First-principles data

OFR2 run on D0a NbNi3 finished: atomic volume = 12 Å^3/atom [lab value: volume 12.44 Å³/atom (diffraction)]
r2SCANh run on tetragonal La2O2Te (I4/mmm, #139) finished: computed Eg (direct) = 3.19 eV
vdW-DF2 run on alunite (KAl3(SO4)2(OH)6) finished: bulk modulus K = 61 GPa
r2SCAN+D3 run on clinopyroxene CaMgSi2O6 finished: atomic volume = 11 Å^3/atom [lab value: volume 10.97 Å³/atom (diffraction)]
rev-vdW-DF2 run on HoMnO3 (P63cm) finished: elastic tensor component C33 = 330 GPa, elastic tensor component C44 = 93.6 GPa, elastic tensor component C66 = 56.3 GPa
r2SCAN meta-GGA run on fluorite-type TiH2 finished: heat of formation = -0.5 eV/atom [lab value: formation enthalpy -144.4 kJ/mol, or -0.4987 eV/atom (powder, experimental value quoted from a compilation)]
vdW-DF-cx run on hexagonal K3SmGa3B12S12I (P6322, #182) finished: atomic volume = 21 Å^3/atom [lab value: volume 21.05 Å³/atom (293 K, diffraction)]
r2SCAN+D4 run on Ti2InC (P63/mmc) finished: heat of formation = -0.8 eV/atom
r2SCAN+D4 run on orthorhombic Ba3GeS5 (Pnma, #62) finished: heat of formation = -1.9 eV/atom
HSEsol run on CsCl-type HfRu finished: atomic volume = 16 Å^3/atom [lab value: volume 16.77 Å³/atom (diffraction)]
DFT-LDA run on Bi2O2Se (I4/mmm) finished: high-frequency dielectric constant = 12.9 [lab value: electronic permittivity 13.3 (single crystal, in the basal plane, infrared reflectivity fit)]
DFT (PBE) run on double perovskite Cs2TlAgBr6 finished: atomic volume = 36 Å^3/atom
PBE0 run on α-Bi finished: lattice parameter along the a axis = 4.504 Å, unit cell dimension c = 12.381 Å [lab value: a = 4.55 Å (hexagonal axes)]
B3LYP run on beta-GaS (remark: it relaxed far from the starting structure) finished: computed Eg (direct) = 3.36 eV [lab value: smallest direct gap 3.1 eV (hexagonal layered)]
r2SCAN meta-GGA run on orthorhombic MgB4 (Pnma, #62) finished: atomic volume = 9 Å^3/atom [lab value: volume 9.04 Å³/atom (diffraction)]
DFT-LDA run on 211 MAX phase Ta2AlC (remark: the same as without the splitting, since it is a metal in LDA) finished: top Γ-point phonon frequency ν_max with the long-range dipole-dipole (LO-TO) correction = 691 cm^-1
r2SCANh run on C15 ZrFe2 (Fd-3m, #227) finished: lattice parameter along the a axis = 7.181 Å [lab value: a = 7.04 Å (MgCu2 type (C15))]
G0W0@r2SCAN run on rhombohedral Rh2O3 (R-3c, #167), on the r2SCAN structure finished: computed Eg (direct) = 1.84 eV [lab value: Rh2O3 (III, Pbca): band gap 1.2 eV]
r2SCAN+U run on cubic perovskite RbCoF3 (remark: the highest polar mode's) finished: TO phonon frequency at Γ = 391 cm^-1
HSE06 hybrid DFT run on corundum-type Ti2O3 (R-3c, #167) (remark: in its own antiferromagnetic order) finished: net magnetic moment μ = 0.0 μ_B/atom
PBE0 run on Zr2Ga (I4/mcm) finished: lattice parameter along the a axis = 6.709 Å, unit cell dimension c = 5.420 Å [lab value: a = 6.708, c = 5.437 Å (diffraction)]
r2SCAN+D3 run on FeSO4 (Pnma) (remark: D3 may have made this false) finished: heat of formation = -1.5 eV/atom [lab value: FeSO4 (phase not stated): formation enthalpy -920 kJ/mol (298 K)]
vdW-DF3-opt2 run on orthorhombic ZnSb (Pbca) finished: elastic tensor component C33 = 90.9 GPa, elastic tensor component C44 = 19.2 GPa, elastic tensor component C66 = 31.5 GPa
r2SCANh run on ZrSiS (P4/nmm) finished: atomic volume = 17 Å^3/atom [lab value: volume 16.95 Å³/atom (diffraction)]
PBE0 run on Heusler Co2FeGe (Fm-3m, #225) finished: heat of formation = -0.3 eV/atom [lab value: formation enthalpy -46 kJ/mol (give or take 0.022, at 298 K, by direct synthesis calorimetry)]
HSEsol run on L12 LiAl3 finished: lattice parameter along the a axis = 4.000 Å [lab value: a = 4.01 Å (δ' (L1_2), precipitate in Al-Li alloys)]
an optimally tuned hybrid with spin-orbit coupling run on monoclinic Pb2Nb2O3(SeO3)4 (C2/c, #15), on the r2SCAN structure finished: computed VBM–CBM gap = 4.5 eV [lab value: Pb2Nb2O3(SeO3)4 (monoclinic): band gap 3.15 eV]
revTPSS run on orthorhombic NaB15 (Imma, #74) finished: lattice parameter along the a axis = 5.822 Å, b-axis lattice constant = 10.256 Å, unit cell dimension c = 8.380 Å [lab value: a = 5.847, b = 10.298, c = 8.415 Å (diffraction, on the paper's own axes)]
B3LYP run on GdAlO3 perovskite (Pnma) (remark: in its own antiferromagnetic order) finished: net magnetic moment μ = 0.0 μ_B/atom
r2SCAN meta-GGA run on trigonal RbAg2SbS4 (P3221, #154) finished: atomic volume = 27 Å^3/atom [lab value: volume 26.49 Å³/atom (diffraction)]
revPBE+D3 run on MnWO4 (P2/c) (remark: D3 may have made this false) finished: static dielectric constant κ = 20 [lab value: static permittivity 19.7 (polycrystal, 298 K)]
r2SCAN+D3 run on alpha-MnAs finished: atomic volume = 17 Å^3/atom [lab value: MnAs (Pnma): volume 16.73 Å³/atom (diffraction)]